First-principles data

[PBE+D3] Ga₄SbAs₂P (P4̄2m): formation enthalpy = -0.3 eV per atom
[MACE-MPA-0 (machine-learned potential)] Pd₅La (P6/mmm): volume per atom = 19 Å³ per atom [expt.: volume = 17.97 Å³/atom (diffraction)]